GGA-PBE gives HfGe₂Si₃N₈ (Pm, monoclinic) an electron effective mass of 0.45 m_e.

GGA-PBE gives Zn₃AuB (P6/mmm, hexagonal) (under an applied pressure of 6 GPa) a volume of 13.3 Å³/atom.

GGA-PBEsol gives inverse trirutile Mn₂TeO₆ (P4₂/mnm, tetragonal) a largest spin moment on one atom of 2.890 μB.

Experiment gives unstrained Nb3B4 (Immm) a volume of 10.97 Å³/atom (diffraction). PET-OMAD-S (machine-learned potential) predicts that Nb₃B₄ (Immm, orthorhombic) (biaxially strained by -1% in the (001) plane) has a volume of 10.2 Å³/atom.

GGA-PBEsol gives CoPt3Ni2 (C2/m) a magnetic moment of 0.69 μB/atom.

Experimentally, TaSrNO2 (I4/mcm) has a band gap of 2.2 eV (perovskite). PBE+SOC gives perovskite TaSrNO₂ a calculated smallest direct gap of 0.832 eV.

GGA-PBE predicts that HfSr₂GeO₆ (Fm3̄m, cubic) (cell parameters taken from Sr₂HfSnO₆) has a mean distance to the nearest neighbour of 2.191 Å and a mean distance from the Ge site to its 6 nearest neighbours of 1.992 Å.

r2SCAN+rVV10 gives Sn₂S₃Se (P3m1, trigonal) ([112̄0]–[11̄00] shear strain: +0.75%) a calculated band gap of 0.82 eV.

GGA-PBE gives NbN (Fm3̄m, cubic) a mean Fermi velocity of 8.260 10⁵ m/s.

SevenNet-l3i5 (machine-learned potential) predicts that HfZrO4 (Pc) (+0.5% biaxial strain in the (100) plane) has an energy relative to the unstrained cell of 0.626 meV/atom and a mean in-plane stress, positive in tension of 1.714 GPa.

HSE06@PBE gives Be3ZnO3S (Pm) a calculated smallest direct gap of 2.575 eV.

GW (G0W0@PBE) predicts that SnGeO₄ (Pnc2, orthorhombic) has a calculated band gap of 2.88 eV.